{"formula": "ScPo", "sg": "P63/mmc", "xc": "HSE06", "mean atomic volume [Å^3/atom]": 27.7, "experiment": "volume = 26.50 Å³/atom (diffraction)"}
{"formula": "Cu2SiSe3", "sg": "Cc", "case": "+3% biaxial strain in the (100) plane", "xc": "PET-OMat-S (machine-learned potential)", "mean atomic volume [Å^3/atom]": 22.2}
{"formula": "Ga3AlBP5", "sg": "R3m, no. 160", "xc": "r²SCAN", "speed of sound (shear waves, polycrystal) [km/s]": 4.111, "Debye temperature derived from elastic moduli [K]": 511.8}
{"formula": "Ag3AlS4", "sg": "Pmm2, no. 25", "xc": "r2SCAN-L", "remark": "doubtful: it includes the strain energy of another functional's geometry", "energy difference ΔE with respect to the I-42m ordered configuration [meV per atom]": 16.99}
{"formula": "SnTe3", "sg": "P4/nmm, no. 129", "case": "lattice parameters set to PbTe3 values", "xc": "SG4", "theoretical electronic band gap [eV]": 0.00}
{"formula": "SrCaS2O8", "sg": "R-3, no. 148", "case": "-0.8% [0001] uniaxial strain", "xc": "r²SCAN", "directional harmonic mean hole mass ⟨1/m_h*⟩⁻¹ [m_0]": 2.906, "strain energy per atom [meV per atom]": 0.211, "tension-positive uniaxial stress [GPa]": -0.403}
{"formula": "C22H32Se4", "sg": "P-1, no. 2", "xc": "r2SCAN+D3(BJ)-ATM", "mean atomic volume [Å^3/atom]": 9.5}
{"formula": "Lu3AlO6", "sg": "Cmc21", "case": "+3.6% biaxial strain in the (100) plane, other dimensions held", "xc": "HSE06", "average nearest-neighbor distance [Å]": 2.005, "shortest Lu–X distance (X in the first shell) [Å]": 2.207, "distance from Lu to its farthest first-shell neighbor [Å]": 2.625}
{"formula": "Zr2PdAg3Al2", "sg": "P3m1, no. 156", "xc": "MACE-MPA-0 (machine-learned potential)", "elastic modulus C44 [GPa]": 45.80, "Hill-averaged Poisson ratio": 0.315, "longitudinal acoustic velocity (polycrystalline average) [km/s]": 4.881, "speed of sound (shear waves, polycrystal) [km/s]": 2.536, "Debye temperature derived from elastic moduli [K]": 318.8}
{"formula": "BAl6P2As5", "sg": "Imm2, no. 44", "case": "(001) plane strained biaxially by +1%, remaining dimensions unchanged", "xc": "PET-MAD-S 1.6+D3(BJ) (machine-learned potential)", "strain energy per atom [meV per atom]": 2.243, "avg. in-plane stress (+ = tension) [GPa]": 1.707}
{"formula": "InGaO3", "sg": "Cmc21", "case": "-1% biaxial strain in the (010) plane", "xc": "SevenNet-l3i5+D3(BJ) (machine-learned potential)", "mean atomic volume [Å^3/atom]": 12.7, "experiment": "unstrained InGaO3 (P63/mmc): volume = 11.42 Å³/atom (diffraction)"}
{"formula": "Cu3IrIn8", "sg": "Pm-3m, no. 221", "case": "external pressure of 1.5 GPa", "xc": "HISS", "theoretical electronic band gap [eV]": 0.00}
{"formula": "RbCoCrF6", "sg": "P312, no. 149", "xc": "PET-OMat-S (machine-learned potential)", "lowest optical-branch frequency at the BZ center (negative for an imaginary mode) [cm⁻¹]": 74.02}
{"formula": "Cs2RbTl3I6", "sg": "C2/m, no. 12", "case": "(001) plane strained biaxially by -3.6%, remaining dimensions unchanged", "xc": "GGA-PBEsol", "strain energy per atom [meV per atom]": 12.00, "avg. in-plane stress (+ = tension) [GPa]": -1.222}
{"formula": "SrCu", "sg": "P63/mmc, no. 194", "xc": "vdW-DF-cx", "elastic modulus C33 [GPa]": 47.23, "elastic modulus C44 [GPa]": 5.52, "Hill-averaged Poisson ratio": 0.339, "longitudinal acoustic velocity (polycrystalline average) [km/s]": 3.339, "speed of sound (shear waves, polycrystal) [km/s]": 1.649, "Debye temperature derived from elastic moduli [K]": 179.0}
{"formula": "Ta7Ni", "sg": "I4/mmm, no. 139", "xc": "PET-OMat-S (machine-learned potential)", "elastic modulus C44 [GPa]": 44.08, "Hill-averaged Poisson ratio": 0.388, "longitudinal acoustic velocity (polycrystalline average) [km/s]": 4.000, "speed of sound (shear waves, polycrystal) [km/s]": 1.710, "Debye temperature derived from elastic moduli [K]": 222.0}
{"formula": "V6CrGe", "sg": "Pm-3, no. 200", "xc": "r²SCAN", "density of electronic states g(E) within roughly 0.2 eV on either side of the Fermi level [states/eV per atom]": 0.783}
{"formula": "CdH12TeO9", "sg": "R3, no. 146", "case": "lattice parameters set to MgH12TeO9 values", "xc": "GGA-PBEsol", "incompressibility [GPa]": 56}
{"formula": "C3H5N3O8", "sg": "Cmc21", "case": "at 2 GPa", "xc": "rVV10", "remark": "without LO-TO splitting", "highest optical phonon frequency at Γ [cm⁻¹]": 3117}
{"formula": "Sn6CuTe2", "sg": "P-62m, no. 189", "xc": "SG4", "mean atomic volume [Å^3/atom]": 25.7}
{"formula": "HfPt2SSe5", "sg": "P3m1, no. 156", "xc": "r2SCAN+D3(BJ)", "ΔE_f [eV/atom]": -0.82}
{"formula": "rhombohedral Sb2Te3", "sg": "R-3m, no. 166", "case": "strained +2.25% in shear between [1-100] and [0001]", "xc": "HSE06+D3", "average nearest-neighbor distance [Å]": 3.011, "shortest Te–X distance (X in the first shell) [Å]": 2.978, "distance from Te to its farthest first-shell neighbor [Å]": 3.152}
{"formula": "Ti8Ge", "sg": "I4/mmm", "case": "+2% uniaxial strain along [110]", "xc": "r²SCAN", "density of electronic states g(E) within roughly 0.2 eV on either side of the Fermi level [states/eV per atom]": 1.157, "strain energy per atom [meV per atom]": 1.589, "tension-positive uniaxial stress [GPa]": 1.558}
{"formula": "CuSO4", "sg": "I-4, no. 82", "case": "lattice parameters set to AgSO4 values", "xc": "revTPSS", "remark": "doubtful: the cells may be in different spin or electronic states, so their differences needn't come from the stated change", "net spin moment [μ_B/atom]": 0.00}